DFT results

OFR2 run on Au2RbNa (P4/mmm) finished: average DOS within approximately ±0.2 eV of the Fermi level = 0.114 states/eV per atom
r2SCAN run on InYH6 (R-3m) finished: average DOS within approximately ±0.2 eV of the Fermi level = 0.112 states/eV per atom
r2SCAN run on CoGe2Al6 (P-62m) finished: average DOS within approximately ±0.2 eV of the Fermi level = 0.183 states/eV per atom
PBEsol run on PtNi (R-3m), biaxially strained by +2.25% in the (10-10) plane finished: average DOS within approximately ±0.2 eV of the Fermi level = 1.511 states/eV per atom, Fermi velocity averaged over the Fermi surface = 3.282 10⁵ m/s, spin polarisation near the Fermi level = -66.90 %, largest atomic spin magnetic moment = 0.785 μB, energy relative to the unstrained structure = 16.33 meV per atom, avg. in-plane stress (+ = tension) = 8.567 GPa [observed: unstrained Ni0.5Pt0.5 (alloy, Fm-3m): ordered moment = 0.28 μB (for Ni, magnetic diffuse neutron scattering)]
r2SCAN run on Ag2MgBaSi (I-4m2) finished: average DOS within approximately ±0.2 eV of the Fermi level = 0.370 states/eV per atom, ħω_p (directional average) = 3.564 eV, in-plane Drude plasma frequency = 3.724 eV, c-axis unscreened plasma energy = 3.218 eV, mean ρ0 × λ over crystal directions = 24.81 10⁻¹⁶ Ω m², in-plane ρ0 × λ (⊥ c) = 21.85 10⁻¹⁶ Ω m²
r2SCAN run on Cu2PtZr (P4/mmm) finished: average DOS within approximately ±0.2 eV of the Fermi level = 1.029 states/eV per atom
r2SCAN+SOC run on Al7Ba2Si (P-4m2) finished: average DOS within approximately ±0.2 eV of the Fermi level = 0.198 states/eV per atom
r2SCAN run on Al2Ta4CN (P-3m1) finished: average DOS within approximately ±0.2 eV of the Fermi level = 0.251 states/eV per atom
HSEsol+SOC run on AgPd3Hf2 (P4mm), uniaxial strain ∥ [001]: -0.5% finished: average DOS within approximately ±0.2 eV of the Fermi level = 0.256 states/eV per atom, energy relative to the unstrained structure = 0.282 meV per atom, tension-positive uniaxial stress = -1.091 GPa
r2SCAN run on In3SbSe2 (I4/mmm), uniaxial strain ∥ [110]: +0.8% finished: average DOS within approximately ±0.2 eV of the Fermi level = 0.297 states/eV per atom, energy relative to the unstrained structure = 0.342 meV per atom, tension-positive uniaxial stress = 0.527 GPa
AM05 run on Ni2RuCa2 (Immm) finished: average DOS within approximately ±0.2 eV of the Fermi level = 0.947 states/eV per atom
HSE06 run on W4MoN5 (P-6m2) finished: average DOS within approximately ±0.2 eV of the Fermi level = 0.431 states/eV per atom